NbCrN2 in P-6m2; GGA-PBE; calculated density: 7.422 g/cm³; avg. NN distance r_NN: 2.114 angstrom; cell parameter a: 2.861 angstrom; unit-cell parameter c: 5.457 angstrom; Cr-site bond length averaged over the 6 nearest neighbours: 2.084 angstrom
Al1 Ga2 Lu1 O6 in #8; r²SCAN; calculated density: 6.168 g/cm³; avg. NN distance r_NN: 1.860 angstrom; cell parameter a: 11.50 angstrom; b: 3.168 angstrom; unit-cell parameter c: 6.857 angstrom; lattice parameter β (conventional cell): 109.5 °
Mg1 P2 Rh1 in #160; GGA-PBE; calculated density: 3.752 g/cm³; avg. NN distance r_NN: 2.317 angstrom; cell parameter a: 3.882 angstrom; unit-cell parameter c: 19.25 angstrom; Rh-site bond length averaged over the 4 nearest neighbours: 2.272 angstrom
cubic CsSnCl3 in Pm-3m; r²SCAN; calculated density: 3.435 g/cm³; avg. NN distance r_NN: 3.017 angstrom; cell parameter a: 5.573 angstrom; Cl-site bond length averaged over the 2 nearest neighbours: 2.786 angstrom; vs lab value: a = 5.589 Å (powder XRD); CsSnCl3 (monoclinic, P21/c): density = 3.45 g/cm³ (single crystal, directly measured density)
Cr2PBr2I in Pmm2, spins alternating (110) planes; rev-vdW-DF2; calculated density: 4.908 g/cm³; avg. NN distance r_NN: 2.494 angstrom
Li1 Mg1 in #123; GGA-PBE; calculated density: 1.280 g/cm³; avg. NN distance r_NN: 2.976 angstrom; cell parameter a: 3.391 angstrom; unit-cell parameter c: 3.525 angstrom; Mg-site bond length averaged over the 12 nearest neighbours: 3.115 angstrom
Ag1 Eu1 Hf1 O6 W1 in #216; GGA-PBEsol; calculated density: 9.353 g/cm³; avg. NN distance r_NN: 2.127 angstrom; cell parameter a: 7.990 angstrom; Ag-site bond length averaged over the 12 nearest neighbours: 2.825 angstrom
SnCdO2 in Pm, at 1.5 GPa; rev-vdW-DF2; calculated density: 7.436 g/cm³; avg. NN distance r_NN: 2.176 angstrom; Cd-site bond length averaged over the 3 nearest neighbours: 2.379 angstrom